Computed values

tetragonal Ge2Sn [P4/nmm, No. 129] (using the Ni2Sn cell parameters) was studied in LDA, where its DOS near EF (about ±0.2 eV) equals 0.374 states/eV per atom.
W2V3 [Fmmm] was studied in r2SCAN-L, where its DOS near EF (about ±0.2 eV) equals 1.075 states/eV per atom.
orthorhombic CdZn2OTe2 [Imm2, No. 44] was studied in AM05, where its DOS near EF (about ±0.4 eV) equals 0.076 states/eV per atom.
trigonal Nb5MoC3N3 [P3m1, No. 156] was studied in r2SCAN, where its intrinsic resistivity at 300 K equals 34.9 μΩ·cm.
rhombohedral PtNiSi4 [R-3m, No. 166] was studied in HSE06, where its K0 equals 164 GPa.
In experiments on Nb3Ir (Pm-3n), the volume is 16.92 Å³/atom (diffraction). Within LDA, cubic Nb3Ir [Pm-3n, No. 223] is found to have a V/N of 16.4 A^3/atom.
Within r2SCAN, monoclinic Pb2Sn2Se2STe [Cm, No. 8] ((001) biaxial strain, ε∥ = +3%, ε⊥ = 0) (remark: doubtful: the cells may differ in a second way, such as a distortion that only some of them made, so their differences needn't come from the stated change; without LO-TO splitting) is found to have a maximum zone-center phonon frequency (no LO-TO splitting) of 171 1/cm.
Sc4InAlN6 [C2/m] was studied in r2SCAN+D3(BJ)+SOC, where its V/N equals 11.0 A^3/atom.
Within r2SCAN, tetragonal CsAgCl2 is found to have a calculated minimum direct energy gap of 3.142 eV.
hexagonal TaPtGa [P6_3/mmc, No. 194] was studied in r2SCAN, where its crystal density equals 15.70 g/cm^3, its average distance from each atom to its closest neighbor equals 2.631 Å, its unit cell dimension a equals 4.400 Å, its c-axis length equals 5.624 Å and its mean distance between the tantalum site and the 14 closest atoms equals 2.890 Å.
rhombohedral Pb4SSe2Te [R3m, No. 160] ((11-20) plane strained biaxially by +3%) was studied in GFN1-xTB (tight binding), where its V/N equals 27.1 A^3/atom.
tetragonal BeCu2SnTe4 [I-4, No. 82] (ε = -2.4% along [100], all other strain components zero) was studied in r2SCAN (remark: without LO-TO splitting), where its maximum zone-center phonon frequency (no LO-TO splitting) equals 440 1/cm.
Measurements on unstrained GaAs0.5Sb0.5 (alloy, F-43m) find a band gap of 0.81 eV. Within r2SCAN, tetragonal ordered GaAs0.5Sb0.5 [P-4m2, No. 115] ((001) plane strained biaxially by +2.25%) is found to have a calculated electronic band gap of 0.20 eV.
tetragonal Ag2Cu [I4/mmm, No. 139] was studied in SevenNet-l3i5 (machine-learned potential), where its lowest Γ-point phonon frequency excluding acoustic modes (imaginary reported as negative) equals 92.99 1/cm.
monoclinic CuAg2C3N3S3 [Cm, No. 8] was studied in HSE06, where its V/N equals 21.5 A^3/atom.
Within PET-OMAD-S (machine-learned potential), trigonal In2AlSb3 [P3m1, No. 156] is found to have a lattice thermal conductivity (κxx + κyy + κzz)/3 at room temperature of 9.656 W/m·K, a κL (⊥ c, 300 K) of 10.47 W/m·K, a lattice thermal conductivity parallel to c (300 K) of 8.028 W/m·K and a directionally averaged lattice thermal conductivity at room temperature without isotope scattering of 9.723 W/m·K.